crystal  space group  system  theory  remark  result  expt.
SrMgCu10  Pmmm  -  SOGGA  -  mean density of states in a window of roughly ±0.4 eV centred on EF 0.352 states/eV per atom  -
BaYCuNiO5  P4mm, tetragonal  neutral interstitial oxygen, cell size N_atoms = 36  r²SCAN+rVV10  -  mean density of states in a window of roughly ±0.4 eV centred on EF 0.280 states/eV per atom  -
1T-PtSe2  -  -  GFN1-xTB (tight binding)  -  mean density of states in a window of roughly ±0.4 eV centred on EF 0.356 states/eV per atom  -
Hf5Zr3C8  P3m1  V substituting for Zr (site 2 of 3), 1 in 9  DFT-PBEsol  -  mean density of states in a window of roughly ±0.4 eV centred on EF 0.211 states/eV per atom  -
Y3InO  Pm-3m, cubic  tin incorporated on the indium sublattice, 1 out of 8  DFT-PBEsol  -  mean density of states in a window of roughly ±0.4 eV centred on EF 0.636 states/eV per atom  -
Hf4NbCN4  Cm, monoclinic  -  hybrid DFT (HSE06)  -  mean density of states in a window of roughly ±0.4 eV centred on EF 0.284 states/eV per atom  -
NbWSe2Te2  Cm  Bi substituting for Se (site 1 of 4), 12.5% Bi  HISS  doubtful: the cells may differ in a second way, such as a distortion that only some of them made, so their differences needn't come from the stated change  mean density of states in a window of roughly ±0.4 eV centred on EF 0.257 states/eV per atom  -
Sc2TiRh5B2  P4/mbm, tetragonal  phosphorus incorporated on the boron sublattice, 1 out of 8  hybrid DFT (HSE06)  -  mean density of states in a window of roughly ±0.4 eV centred on EF 0.202 states/eV per atom  -
L12 Ni3In  -  zirconium incorporated on the nickel sublattice, 1 out of 24  DFT (r2SCAN)  -  mean density of states in a window of roughly ±0.4 eV centred on EF 0.830 states/eV per atom; DOS spin polarization near EF -28.98 %; net spin magnetic moment per cell 3.522 μB; max. atomic spin moment ms 0.480 μB  -
ScIr6Si4  P-6m2, hexagonal  neutral missing iridium atom (4-fold site), cell size N_atoms = 33  HSEsol  -  mean density of states in a window of roughly ±0.4 eV centred on EF 0.223 states/eV per atom  -
LaVO3  R-3c  -  optPBE-vdW  not the ground state  mean density of states in a window of roughly ±0.4 eV centred on EF 0.487 states/eV per atom; DOS spin polarization near EF 88.14 %; max. atomic spin moment ms 1.727 μB  LaVO3 (Pnma): ordered moment = 1.3 μB (for V, roughly, by neutron scattering)
Ti4Al  C2/c, monoclinic  -  DFT (r2SCAN)  doubtful: the average over energy may be far from the value at the Fermi level itself, and can even change the other way  mean density of states in a window of roughly ±0.4 eV centred on EF 1.210 states/eV per atom  -
Ag3AuSb4Te4  Cm, monoclinic  -  hybrid DFT (HSE06)  doubtful: it relaxed to a cell whose proportions differ from the given one's by over 8%  mean density of states in a window of roughly ±0.4 eV centred on EF 0.142 states/eV per atom; alloy formation enthalpy from the C2/m parent compounds AgSbTe and AuSbTe 8.757 meV per atom  -
ZrIrCuAl  F-43m, cubic  neutral aluminum on the zirconium site, cell size N_atoms = 32  DFT (r2SCAN)  -  mean density of states in a window of roughly ±0.4 eV centred on EF 0.526 states/eV per atom  -
PtCoO2  R-3m, rhombohedral  gallium incorporated on the platinum sublattice, 1 out of 7  AM05+U  doubtful  mean density of states in a window of roughly ±0.4 eV centred on EF 0.196 states/eV per atom  -
Ca2NbNi3As4  C222, orthorhombic  -  TM  -  mean density of states in a window of roughly ±0.4 eV centred on EF 0.498 states/eV per atom  -
D03 Fe3Ga  Fm-3m, cubic  scandium incorporated on the iron sublattice (next to 8 Fe), 1 out of 24  DFT (r2SCAN)  -  mean density of states in a window of roughly ±0.4 eV centred on EF 0.755 states/eV per atom; DOS spin polarization near EF -55.24 %; net spin magnetic moment per cell 57.8 μB; max. atomic spin moment ms 2.793 μB  -
V6AlSn  Pm-3, cubic  -  r²SCAN+SOC  -  mean density of states in a window of roughly ±0.4 eV centred on EF 1.361 states/eV per atom  -
C15 TaCo2  Fd-3m  -  DFT (r2SCAN)  -  mean density of states in a window of roughly ±0.4 eV centred on EF 1.010 states/eV per atom; DOS spin polarization near EF 4.98 %; max. atomic spin moment ms 1.459 μB  -
Y3PtNi8  Cm, monoclinic  neutral missing yttrium atom (next to 12 Ni, 1 Pt and 3 Y), cell size N_atoms = 36  hybrid DFT (HSE06)  -  mean density of states in a window of roughly ±0.4 eV centred on EF 0.662 states/eV per atom  -
CaIrPtSi2  Cmme, orthorhombic  -  DFT-PBEsol  -  mean density of states in a window of roughly ±0.4 eV centred on EF 0.367 states/eV per atom  -
LaCo3Ga2  P6/mmm, hexagonal  -  r²SCAN+rVV10  -  mean density of states in a window of roughly ±0.4 eV centred on EF 0.703 states/eV per atom; DOS spin polarization near EF -39.75 %; max. atomic spin moment ms 1.727 μB  -
TiTe  P4/nmm, tetragonal  -  r²SCAN+D3(BJ)  -  mean density of states in a window of roughly ±0.4 eV centred on EF 0.706 states/eV per atom  -
HfZrAu2  P4mm  neutral Au-on-Hf antisite, 32-atom cell  DFT-PBEsol  -  mean density of states in a window of roughly ±0.4 eV centred on EF 0.594 states/eV per atom  -